We ran DFT (PBE) on a freestanding sheet of WMo3SSe7 (in-plane strain: +1%, biaxial) and found that its electron effective mass is 0.46 electron masses.

We ran rev-vdW-DF2 on rhombohedral SnSc2Te4 (R-3m) and found that its hole mass (harmonic mean over directions) is 0.494 m_e.

When trigonal ZrSi2C3 (P3m1) is calculated with r2SCAN meta-GGA, the hole mass (harmonic mean over directions) is 0.196 m_e.

When orthorhombic PtPdSi2 (Pmn21) (under uniaxial strain of -1.2% in the [100] direction) is calculated with DFT (PBEsol), the density of states within about 0.2 eV of the Fermi level is 0.236 states/eV per atom, the energy relative to the unstrained cell is 0.760 meV/atom and the uniaxial stress, positive in tension is -1.458 GPa.

When Cu2InGaTe4 (I-4) (+3% uniaxial strain along [001]) is calculated with vdW-DF2 (remark: doubtful: the gap is so narrow that the bands may be crossed or inverted), the calculated smallest direct gap is 0.126 eV. In experiments on Cu2InGaTe4 (alloy, I-42d), the band gap is 1.27 eV (film, optical absorption).

We ran Vashishta (force field) on 3C-SiC (F-43m) (+3% uniaxial strain along [110], other dimensions held) (remark: without LO-TO splitting) and found that its highest zone-center phonon is 854 cm⁻¹. In experiments on unstrained SiC (3C (zinc blende), F-43m), the highest zone-centre phonon is 797.5 cm⁻¹ (292 K, FTIR reflectance).

When rhombohedral Zr2CN (R-3m) (ε_biax = +2% in the (0001) plane) is calculated with LAK, the density of states within about 0.2 eV of the Fermi level is 0.242 states/eV per atom and the mean Fermi velocity is 8.438 10⁵ m/s.

We ran DFT (PBE) on trigonal Cr2HfCN2 (P3m1) and found that its volume is 9.9 Å³ per atom.

We ran DFT (PBEsol) on hexagonal Ag4In (P-6m2) (ε_biax = +3.6% in the (0001) plane) and found that its volume is 18.7 Å³ per atom.

We ran RPBE on LiCaIn2 (F-43m) and found that its density of states within about 0.2 eV of the Fermi level is 0.580 states/eV per atom and its mean Fermi velocity is 6.019 10⁵ m/s.

When rhombohedral YAl3O6 (R3) (under uniaxial strain of +2.4% in the [0001] direction) is calculated with DFT (PBEsol), the volume is 9.8 Å³ per atom.

We ran WC on half-Heusler ZrCoBi (under uniaxial strain of +1.5% in the [110] direction) and found that its calculated band gap is 0.99 eV.

We ran GLLB-SC on monoclinic MgCd2ZnTe4 (Pm) (pressure: 4.5 GPa) and found that its hole mass (harmonic mean over directions) is 0.293 m_e.

When tetragonal Mn2CdZn (P4/mmm) is calculated with PET-OMat-S (machine-learned potential), the elastic constant C44 is 70.50 GPa, the Poisson's ratio (Hill average) is 0.271, the longitudinal speed of sound in a polycrystal is 4.200 km/s, the transverse speed of sound in a polycrystal is 2.356 km/s and the elastic Debye temperature is 313.1 K.

When CsCl-type nickel monoaluminide is calculated with DFT (PBE), the density of states within about 0.2 eV of the Fermi level is 0.402 states/eV per atom and the mean Fermi velocity is 7.477 10⁵ m/s.

When 4H-zinc monosulfide (P63mc) is calculated with DFT (PBE), the volume is 20.2 Å³ per atom. Experimentally, it has a volume of 19.81 Å³/atom (4-layer polytype, diffraction).

When tetragonal Cu2TlSe2 (I4/mmm) is calculated with DFT (PBEsol), the lattice constant a is 3.782 Å, the lattice constant c is 14.13 Å, the density is 8.045 g/cm³, the mean distance to the nearest neighbour is 2.618 Å, the shortest distance from Tl to its first shell of neighbours is 3.334 Å and the longest distance from Tl to its first shell of neighbours is 3.334 Å. As measured, Cu2TlSe2 (I4/mmm) has a = 3.857, c = 14.041 Å (300 K, powder X-ray diffraction).

We ran DFT (PBEsol) on CsCl-type TiZn and found that its elastic constant C12 is 114.9 GPa and its elastic constant C44 is 109.6 GPa.

We ran vdW-DF-cx on Zr2HfCN2 (P3m1) and found that its density of states within about 0.2 eV of the Fermi level is 0.286 states/eV per atom.

When rubidium-intercalated graphite (RbC8) (under uniaxial strain of -2.25% in the [010] direction) is calculated with r2SCAN meta-GGA, the calculated band gap is 0.00 eV. In the lab, unstrained RbC8 (Fddd) shows a band gap of 0 eV (a metal, no gap).

We ran DFT (PBE) on monoclinic CoAuNi2Si4 (Pm) and found that its calculated band gap is 0.00 eV.

We ran DFT (PBEsol) on Pb2TiSnO6 (Pmm2) and found that its density is 8.534 g/cm³, its mean distance to the nearest neighbour is 2.047 Å, its lattice constant a is 3.998 Å, its lattice constant b is 7.930 Å, its lattice constant c is 4.154 Å and its mean distance from the Pb site to its 12 nearest neighbours is 2.880 Å.

When hexagonal WMoCo6 (P-6m2) (pressure: 2.5 GPa) is calculated with DFT (PBE), the magnetic moment is 0.20 μB per atom.

We ran GW (G0W0 from PBE) on hexagonal lithium niobite (P63/mmc) (ε_biax = +1% in the (11-20) plane) and found that its calculated smallest direct gap is 2.340 eV.

When hexagonal zirconium(III) nitride (P-6m2) is calculated with DFT (PBE), the formation energy is -1.42 eV per atom. Experiment gives ZrN (cubic, Fm-3m) a formation enthalpy of -366 kJ/mol.

We ran DFT (PBE) on monoclinic HfTiSe4 (P21/m) (P21/m ordering, 50% unlike pairs) and found that its volume is 22.2 Å³ per atom.

We ran optB88-vdW on orthorhombic NbWMo (Fmm2) (ε_biax = +2.4% in the (001) plane) and found that its calculated band gap is 0.00 eV.

When orthorhombic TaTiSi4 (Amm2) is calculated with DFT (PBEsol), the volume is 14.3 Å³ per atom.

When SeSi3O8 (C2) is calculated with DFT (PBEsol), the mean distance from the Se site to its 4 nearest neighbours is 1.849 Å.

When CsLuTi2O6 (Amm2) is calculated with r2SCAN meta-GGA, the electron effective mass is 1.72 electron masses.

When monoclinic K2O6BrCl (Cm) is calculated with DFT (PBEsol), the mean distance from the K site to its 19 nearest neighbours is 3.360 Å.

When trigonal In2GaAl3As6 (P3m1) is calculated with PBEsol0, the calculated smallest direct gap is 1.598 eV.